Simulation summary

Crystal  Space group  Case  experiment  Method  Remark  Result
SnSi₇C₈  P3m1, No. 156  under uniaxial strain of +1.5% in the [112̄0] direction  -  GGA-PBE  -  energy relative to the unstrained cell 3.060 meV/atom; uniaxial stress, positive in tension 5.849 GPa
EuGeS₃  P1̄, No. 2  -  -  PBE+U  -  largest spin moment on one atom 6.740 μB
intermetallic Mo₆PtAl  Pm3̄, No. 200  -  -  SevenNet-0 (machine-learned potential)  -  bulk modulus 256 GPa
cesium cobalt fluoride (Cs₃CoF₆)  Fm3̄m, No. 225  -  -  r²SCAN+rVV10  not the ground state  volume 20.4 Å³ per atom
intermetallic AlInCu₂  P2/m, No. 10  -  -  GGA-PBE  -  density of states within about 0.2 eV of the Fermi level 0.342 states/eV per atom; mean Fermi velocity 10.21 10⁵ m/s; shear modulus (Hill average) 18.76 GPa; Young's modulus (Hill average) 52.12 GPa; Poisson's ratio (Hill average) 0.389; longitudinal speed of sound in a polycrystal 3.899 km/s
barium hydride bromide  P4/nmm, No. 129  -  volume = 25.79 Å³/atom (diffraction)  MACE-MPA-0 (machine-learned potential)  -  volume 25.6 Å³ per atom
niobium molybdenum chromium nitride (NbMo₂CrN₄)  P2/m, No. 10  (100) plane strained biaxially by +3%  -  LAK  doubtful  density of states within about 0.2 eV of the Fermi level 0.358 states/eV per atom; spin polarisation near the Fermi level -5.17 %; largest spin moment on one atom 2.347 μB
lithium osmium tin oxide (LiOsSn₂O₆)  Fm3̄m, No. 225  -  -  r²SCAN  -  formation energy -1.18 eV per atom
Ba₂HgB₂O₆  R3̄m, No. 166  -  -  GGA-PBE  doubtful  hole mass (harmonic mean over directions) 1.518 m_e
hafnium zirconium nitride (HfZr₄N₅)  I4/m, No. 87  -  -  r²SCAN  -  formation energy -1.99 eV per atom
magnesium zinc oxide (MgZn₃O₄)  Pm, No. 6  strained +3% in shear between [100] and [001]  -  PBE+D3  -  hole mass (harmonic mean over directions) 0.638 m_e
BaVO2S  Pmm2  +1.5% uniaxial strain along [010]  -  GGA-PBE  -  magnetic moment 0.20 μB per atom
ruthenium palladium germanide (RuPdGe)  P4/nmm, No. 129  -  -  MS2  -  density of states within about 0.2 eV of the Fermi level 1.080 states/eV per atom
4H-silicon carbide  -  (0001)-plane biaxial strain: +4.5%, cell clamped out of plane  -  revPBE  -  energy relative to the unstrained cell 67.53 meV/atom; mean in-plane stress, positive in tension 21.01 GPa
Pd₂Ni₂GeSi₃  Pm, No. 6  -  -  LAK  -  density of states within about 0.2 eV of the Fermi level 0.315 states/eV per atom
α-alumina  R3̄c, No. 167  -  density = 3.98 g/cm³ (ceramic, sintered), a = 4.76, c = 12.991 Å (hexagonal, single crystal)  GGA-PBE  -  density 3.865 g/cm³; mean distance to the nearest neighbour 1.874 Å; lattice constant a 4.809 Å; lattice constant c 13.12 Å; mean distance from the Al site to its 6 nearest neighbours 1.933 Å